DFT results

[rSCAN] Sr3CaS2O2 [P4/mmm]: atomic volume = 22 A^3/atom
[LDA] AsSI [C2/m, monoclinic]: atomic volume = 26 A^3/atom
[revTPSS] Cr2Mn3Al [P4/mmm], +3% biaxial strain in the (001) plane: atomic volume = 12 A^3/atom
[rSCAN] NaCdSb [P6_3/mmc, hexagonal]: atomic volume = 29 A^3/atom
[HSE06+D3(BJ)] ordered PdSi0.5Ge0.5S4 [P-1, triclinic]: atomic volume = 18 A^3/atom
[PBEsol] NaBr [P4_2/mnm, tetragonal]: atomic volume = 36 A^3/atom [expt.: NaBr (Fm-3m): volume 26.64 Å³/atom (diffraction)]
[r2SCAN] BaCaAsBr [R-3m, rhombohedral]: atomic volume = 35 A^3/atom
[PBEsol] PtZn3 [P6_3/mmc, hexagonal]: atomic volume = 14 A^3/atom